| Compound | Symmetry | experiment | Method | Result |
|---|---|---|---|---|
| V$_2$ZnBa$_2$O$_8$ | P2$_1$/c, no. 14 | - | DFT (PBE) | computed smallest direct gap 3.43 eV |
| Pd3Pb | Pm-3m | volume = 16.16 Å³/atom (diffraction) | r2SCANh | cell volume per atom 17 Å3/atom |
| CdI2-type hafnium ditelluride | - | - | HSE06+D3 | cell volume per atom 28 Å3/atom |
| LaNiC2 | Amm2 | - | revPBE+D3 | E$_f$ -0.3 eV atom⁻¹ |
| A15 Mo3Si | Pm-3n | a = 4.89 Å | HSEsol | unit-cell parameter a 4.829 Å |
| Fe$_2$LuO$_4$ | R$\bar{3}$m, no. 166 | a = 3.441, c = 25.239 Å (polycrystal, laboratory XRD) | RPBE | unit-cell parameter a 3.463 Å; c-axis lattice parameter 25.623 Å |
| Nb$_2$CuTl$_3$Se$_{12}$ | P2$_1$/c, no. 14 | - | r2SCAN0 | computed bandgap energy 2.6 eV |
| tetragonal LLF | - | - | DFT (LDA) | cell volume per atom 11 Å3/atom |